DFT results

AuPd4 [I4/mmm]
functional: optB88-vdW
remark: without LO-TO splitting
highest Γ-point phonon frequency: 187 cm⁻¹

TaNbCS2 [C2/m]
functional: HSE06+D3(BJ)
D(E) averaged from about 0.2 eV below to about 0.2 eV above EF: 0.225 states/eV per atom

LuAlBr6 [C2]
functional: LDA
hole effective mass (harmonic mean over directions): 1.347 m0

TiNb2AlC2 [P63/mmc]
functional: PBEsol
E_f: -0.74 eV/atom

Ti6In2O [P-3m1]
functional: HSE06
E_f: -0.78 eV/atom

AgI [Cmme]
functional: rVV10
remark: without LO-TO splitting
highest Γ-point phonon frequency: 196 cm⁻¹
expt.: AgI (P63mc): highest zone-centre phonon 112 cm⁻¹ (nanostructure, Raman scattering)

InSnCu4 [F-43m]
functional: PBEsol
volume per atom: 14.8 Å³ per atom

In3As2 [R-3m], with the lattice vectors of Sc3As2
functional: PBEsol
remark: without LO-TO splitting
highest Γ-point phonon frequency: 167 cm⁻¹

ScAlGe [P2_1/m]
functional: r2SCAN
D(E) averaged from about 0.4 eV below to about 0.4 eV above EF: 0.315 states/eV per atom

InGaB2As3Sb [Cm]
functional: r2SCAN-L
D(E) averaged from about 0.2 eV below to about 0.2 eV above EF: 0.039 states/eV per atom

Pd2InAl [Fm-3m]
functional: PBEsol
volume per atom: 15.7 Å³ per atom

Hf2MoIn [P4/mmm]
functional: WC
D(E) averaged from about 0.2 eV below to about 0.2 eV above EF: 0.563 states/eV per atom
mean Fermi velocity ⟨vF⟩: 4.284 10⁵ m/s
Voigt–Reuss–Hill shear modulus: 56.54 GPa
VRH Young's modulus: 148.7 GPa
C11: 224.2 GPa
C12: 101.8 GPa

Cs2TeO4 [I4/mmm]
functional: PBEsol
min. optical phonon freq. at Γ (imag. as negative): 75.38 cm⁻¹
mean high-frequency relative permittivity: 4.192
mean long-wavelength refractive index: 2.047
linear birefringence (e-ray index minus o-ray index): -0.229

K2AlH5 [P4/mmm]
functional: MS2
E_f: -0.35 eV/atom

WRuCoPt [Pmmm]
functional: HSE06
E_f: -0.15 eV/atom

Zr2TiCo6Sn3 [Immm]
functional: r2SCAN+rVV10
remark: doubtful: it includes the strain energy of another functional's geometry
mixing enthalpy with respect to Fm-3m ZrCo2Sn and Fm-3m TiCo2Sn: 8.280 meV atom⁻¹

Hf3NbRh2 [P4/mmm]
functional: PBEsol
remark: doubtful
ρph(300 K) in the ab plane: 21.84 micro-ohm cm
300 K lattice-scattering resistivity along c: 62.02 micro-ohm cm
electron-phonon coupling parameter: 0.527
electron mean free path (EMFP) at 300 K: 5.072 nm

LuScIn [P4/nmm], with the lattice vectors of LaScIn
functional: AM05
calculated bandgap: 0.00 eV

Ti3N4 [Pnma]
functional: r2SCAN
remark: doubtful: two programs disagree under PBEsol
E_f: -1.59 eV/atom

NbMo2CrO6 [R3]
functional: r2SCAN
remark: doubtful
D(E) averaged from about 0.2 eV below to about 0.2 eV above EF: 0.170 states/eV per atom
spin polarization ratio near the Fermi energy: -99.60 %
largest on-site spin moment: 2.350 Bohr magnetons

ordered Cs0.5Rb0.5GeF3 [Pm]
functional: LDA
calculated lowest direct band-gap energy E_dir: 3.085 eV

ordered Zr0.5Ti0.5TaMo3 [Amm2], -0.5% equibiaxial strain in (001)
functional: r2SCAN
D(E) averaged from about 0.2 eV below to about 0.2 eV above EF: 0.822 states/eV per atom
E(ε) − E(0): 0.805 meV atom⁻¹
average in-plane stress (tensile positive): -1.558 GPa

AgAlS2 [P3m1], +0.75% biaxial strain in the (11-20) plane
functional: PBEsol
remark: without LO-TO splitting
highest Γ-point phonon frequency: 441 cm⁻¹

MgLu2O4 [Imma]
functional: r2SCAN+D3(BJ)-ATM
remark: doubtful
hole effective mass (harmonic mean over directions): 1.720 m0